Calculated properties

IrPt, slab model of the (001) surface, approximately 8 Å thick by TM => computed energy band gap 0.0 eV
ordered Sc₂In₀.₅Al₀.₅, slab model of the (11-20) surface, approximately 7 Å thick by HSE06 => computed energy band gap 0.0 eV
Y₃ScAg₂(101) slab (P4/mmm), 17.0 Å thick film by HSE06 => computed energy band gap 0.0 eV
Mg₃Y₄Bi(11-20) slab (R-3m), 5.3 Å thick film by PBEsol => computed energy band gap 0.0 eV
LaHfAu₂Ga₂(11-20) slab (P-6m2), 6.7 Å thick film by HSE12s => computed energy band gap 0.0 eV
SrCaAuP (Cm) by HSE06 => computed energy band gap 1.0 eV
α-cristobalite GeO₂ by HSE06 => computed energy band gap 5.6 eV [lab value: GeO2 (rutile, P42/mnm): band gap 4.68 eV (10 K, optical absorption)]
Y2CuGa, (110) film, about 7 Å thick, with Al for the outermost Ga by HSE06 => computed energy band gap 0.0 eV
Tl₂HgGeTe₄(100) slab (I-42m), 12.5 Å thick film by HISS+SOC => computed energy band gap 1.0 eV
AuSn₂Sb(10-10) slab (R-3m), 4.8 Å thick film by HSE06 => computed energy band gap 0.0 eV
Na₄GaI₅ (C2/m) by HSE06 => computed energy band gap 3.9 eV
Hf₃ZrPd₄Ge₄ (Pm) by HSE06 => computed energy band gap 0.0 eV
Fe₃AlInSi₃ (P-1) by PBE0 (remark: doubtful) => computed energy band gap 1.5 eV
CdBe2SeS2 (Cc) by PBEsol => computed energy band gap 2.5 eV
Nb₃WMo₈(001) slab (Immm), 4.7 Å thick film by r²SCAN => computed energy band gap 0.0 eV
CaAg₂In (P6₃/mmc) by HSE06 => computed energy band gap 0.0 eV